| formula | space group | measured | functional | remark | V/N [A^3/atom] |
|---|---|---|---|---|---|
| MgZn$_4$S$_3$Te$_2$ | No. 160 | - | PBEsol | - | 23.3 |
| Pb$_4$Sn$_2$S$_2$TeSe$_3$ | No. 38 | - | MACE-MPA-0 (machine-learned potential) | - | 29.8 |
| MgCd$_2$S$_3$ | No. 164 | - | PBEsol | - | 19.0 |
| D022 NbAl3 | I4/mmm | - | MACE-MPA-0 (machine-learned potential) | - | 15.5 |
| mercury selenide (HgSe) | No. 8 | HgSe (F-43m): volume = 28.07 Å³/atom (diffraction) | PET-OMat-S+D3(BJ) (machine-learned potential) | - | 29.5 |
| VMo | No. 227 | - | PBEsol | - | 14.1 |
| Ca$_2$TiSiSe$_2$O$_{12}$ | No. 5 | - | MACE-MPA-0 (machine-learned potential) | - | 12.0 |
| orthorhombic antiperovskite Ba$_3$GeO | - | - | HSE06 | - | 31.0 |
| Co3Al4 | R-3m | - | r2SCAN | - | 12.7 |
| RbCO | No. 69 | - | PBEsol | - | 18.0 |
| Cr$_2$FeAl | No. 216 | - | r2SCAN | doubtful | 12.6 |
| antiferrodistortive strontium titanate | - | volume = 11.84 Å³/atom (diffraction) | HSE06 | - | 11.8 |